Compound  Symmetry  expt.  Functional  Result
AgInSe2  P3m1  AgInSe2 (I-42d): transverse speed of sound = 1.51 km/s (by ultrasonic resonance interference, on a polycrystal); AgInSe2 (chalcopyrite, I-42d): Debye temperature = 138 K (single crystal); AgInSe2 (tetragonal chalcopyrite, I-42d): longitudinal speed of sound = 3.296 km/s (ceramic, ultrasonic resonance interference)  MACE-MPA-0 (machine-learned potential)  second-order elastic constant C44 6.49 GPa; ν (Hill average) 0.402; polycrystalline P-wave velocity 3.103 km/s; vt (polycrystal) 1.254 km/s; θD^el 137.2 K
Li2MgCdAs2  P-4m2  -  MACE-MPA-0 (machine-learned potential)  second-order elastic constant C44 30.60 GPa; ν (Hill average) 0.271; polycrystalline P-wave velocity 4.782 km/s; vt (polycrystal) 2.678 km/s; θD^el 323.7 K
Li3TaS3Te  R3m  -  SevenNet-0 (machine-learned potential)  second-order elastic constant C44 10.62 GPa; ν (Hill average) 0.233; polycrystalline P-wave velocity 2.829 km/s; vt (polycrystal) 1.670 km/s; θD^el 176.8 K
MgY2SiO6  R-3  -  DFT (LDA)  second-order elastic constant C44 57.29 GPa; ν (Hill average) 0.321; polycrystalline P-wave velocity 7.320 km/s; vt (polycrystal) 3.760 km/s; θD^el 584.2 K
Ca2AgAu4Sb3  P-4m2  -  PET-MAD-S 1.6 (machine-learned potential)  second-order elastic constant C44 9.19 GPa; ν (Hill average) 0.403; polycrystalline P-wave velocity 3.063 km/s; vt (polycrystal) 1.237 km/s; θD^el 145.0 K
Sc2Mn3Ir intermetallic  R-3m  -  SevenNet-l3i5 (machine-learned potential)  second-order elastic constant C44 26.64 GPa; ν (Hill average) 0.376; polycrystalline P-wave velocity 4.594 km/s; vt (polycrystal) 2.047 km/s; θD^el 279.0 K
GaAl2P2As  I-4m2  -  GFN1-xTB (tight binding)  second-order elastic constant C44 45.04 GPa; ν (Hill average) 0.282; Vickers hardness (empirical model) 5.247 GPa; polycrystalline P-wave velocity 5.883 km/s; vt (polycrystal) 3.240 km/s; θD^el 384.9 K
GaIn2BAs4  P3m1  -  DFT-PBEsol  second-order elastic constant C44 27.09 GPa; ν (Hill average) 0.301; Vickers hardness (empirical model) 4.555 GPa; polycrystalline P-wave velocity 4.389 km/s; vt (polycrystal) 2.341 km/s; θD^el 273.8 K
CdSb2  I4122  -  PET-OMAD-S (machine-learned potential)  second-order elastic constant C44 21.11 GPa; ν (Hill average) 0.310
NiLiZn5 intermetallic  P4/mmm  -  MACE-MPA-0 (machine-learned potential)  second-order elastic constant C44 28.01 GPa; ν (Hill average) 0.363; polycrystalline P-wave velocity 4.058 km/s; vt (polycrystal) 1.883 km/s; θD^el 257.5 K
Y3PdMg2 intermetallic  P4/mmm  -  PET-OMat-S (machine-learned potential)  second-order elastic constant C44 26.99 GPa; ν (Hill average) 0.317; polycrystalline P-wave velocity 4.099 km/s; vt (polycrystal) 2.122 km/s; θD^el 240.9 K
Sn7S5SeTe  R3m  -  DFT-PBEsol  second-order elastic constant C44 51.44 GPa; ν (Hill average) 0.267; polycrystalline P-wave velocity 4.203 km/s; vt (polycrystal) 2.370 km/s; θD^el 268.5 K
GaAlNP  R3m  -  DFT-PBEsol  second-order elastic constant C44 51.90 GPa; ν (Hill average) 0.296; Vickers hardness (empirical model) 7.809 GPa; polycrystalline P-wave velocity 6.845 km/s; vt (polycrystal) 3.685 km/s; θD^el 491.8 K
Ti4Rh intermetallic  R-3m  -  MACE-MPA-0 (machine-learned potential)  second-order elastic constant C44 48.82 GPa; ν (Hill average) 0.366; polycrystalline P-wave velocity 5.859 km/s; vt (polycrystal) 2.691 km/s; θD^el 358.3 K
Cu2GeCl6  R-3  -  PET-OMat-S+D3(BJ) (machine-learned potential)  second-order elastic constant C44 9.81 GPa; ν (Hill average) 0.218
Ru6Ge2Si  P-6  -  MACE-MPA-0 (machine-learned potential)  second-order elastic constant C44 104.9 GPa; ν (Hill average) 0.355; polycrystalline P-wave velocity 5.609 km/s; vt (polycrystal) 2.659 km/s; θD^el 366.5 K
K2LiAs (potassium lithium arsenide)  R3m  -  PET-MAD-S 1.6 (machine-learned potential)  second-order elastic constant C44 9.20 GPa; ν (Hill average) 0.212; polycrystalline P-wave velocity 3.360 km/s; vt (polycrystal) 2.032 km/s; θD^el 215.6 K
RuRhGaGe (ruthenium rhodium gallium germanide)  F-43m  -  DFT-PBEsol  second-order elastic constant C44 58.67 GPa; direction-averaged ωp 3.780 eV; (ρλ)_avg over directions 22.56 10⁻¹⁶ Ω m²; ν (Hill average) 0.356; polycrystalline P-wave velocity 5.436 km/s; vt (polycrystal) 2.570 km/s
CaLaPdAu  F-43m  -  DFT-HSE06  second-order elastic constant C44 21.37 GPa; ν (Hill average) 0.337; polycrystalline P-wave velocity 3.390 km/s; vt (polycrystal) 1.680 km/s; θD^el 193.0 K
In5PAs4  I-4  -  PET-OMAD-S (machine-learned potential)  second-order elastic constant C44 35.90 GPa; ν (Hill average) 0.294; Vickers hardness (empirical model) 3.999 GPa; polycrystalline P-wave velocity 4.085 km/s; vt (polycrystal) 2.208 km/s; θD^el 242.6 K
Ba2Pd intermetallic  I4/mmm  -  MACE-MPA-0 (machine-learned potential)  second-order elastic constant C44 4.73 GPa; ν (Hill average) 0.289; polycrystalline P-wave velocity 2.298 km/s; vt (polycrystal) 1.252 km/s; θD^el 120.1 K
HfAu2Mg intermetallic  P4/mmm  -  SevenNet-l3i5 (machine-learned potential)  second-order elastic constant C44 27.76 GPa; ν (Hill average) 0.416; polycrystalline P-wave velocity 3.138 km/s; vt (polycrystal) 1.192 km/s; θD^el 150.9 K
Y6Cu2AlIn3 intermetallic  I4mm  -  PET-MAD-S 1.6 (machine-learned potential)  second-order elastic constant C44 39.43 GPa; ν (Hill average) 0.285; polycrystalline P-wave velocity 4.146 km/s; vt (polycrystal) 2.275 km/s; θD^el 261.2 K
TaNb3VN5  P3m1  -  PET-OMat-S (machine-learned potential)  second-order elastic constant C44 182.5 GPa; ν (Hill average) 0.231; polycrystalline P-wave velocity 8.107 km/s; vt (polycrystal) 4.794 km/s; θD^el 719.4 K
Mg3AuAg2 intermetallic  P4/mmm  -  PET-MAD-S 1.6 (machine-learned potential)  second-order elastic constant C44 53.83 GPa; ν (Hill average) 0.315; polycrystalline P-wave velocity 3.829 km/s; vt (polycrystal) 1.990 km/s; θD^el 253.8 K
ZrNiGe (zirconium nickel germanide)  P4/nmm  -  PET-OMat-S (machine-learned potential)  second-order elastic constant C44 82.24 GPa; ν (Hill average) 0.274; polycrystalline P-wave velocity 5.669 km/s; vt (polycrystal) 3.163 km/s; θD^el 415.9 K
BaAg2Te2 (barium silver telluride)  I4/mmm  -  PET-OMAD-S (machine-learned potential)  second-order elastic constant C44 11.49 GPa; ν (Hill average) 0.337; polycrystalline P-wave velocity 3.038 km/s; vt (polycrystal) 1.508 km/s; θD^el 165.9 K
CaNiCuSi  P63mc  -  PET-OMat-S (machine-learned potential)  second-order elastic constant C44 21.79 GPa; ν (Hill average) 0.280; polycrystalline P-wave velocity 5.330 km/s; vt (polycrystal) 2.948 km/s; θD^el 377.2 K
ZnInAlS4 (zinc indium aluminum sulfide)  I-4  -  PET-OMAD-S (machine-learned potential)  second-order elastic constant C44 33.20 GPa; ν (Hill average) 0.250; polycrystalline P-wave velocity 4.530 km/s; vt (polycrystal) 2.614 km/s; θD^el 309.8 K
Nb3TiCN3  P4mm  -  PET-OMAD-S (machine-learned potential)  second-order elastic constant C44 107.4 GPa; ν (Hill average) 0.284; polycrystalline P-wave velocity 7.826 km/s; vt (polycrystal) 4.299 km/s; θD^el 653.6 K
In4AlN5 (indium aluminum nitride)  I-4m2  -  PET-OMAD-S (machine-learned potential)  second-order elastic constant C44 79.84 GPa; ν (Hill average) 0.321; Vickers hardness (empirical model) 8.771 GPa; polycrystalline P-wave velocity 5.852 km/s; vt (polycrystal) 3.007 km/s; θD^el 412.3 K
CaRhP  P63/mmc  -  PET-OMat-S (machine-learned potential)  second-order elastic constant C44 30.92 GPa; ν (Hill average) 0.300; polycrystalline P-wave velocity 5.602 km/s; vt (polycrystal) 2.995 km/s; θD^el 368.4 K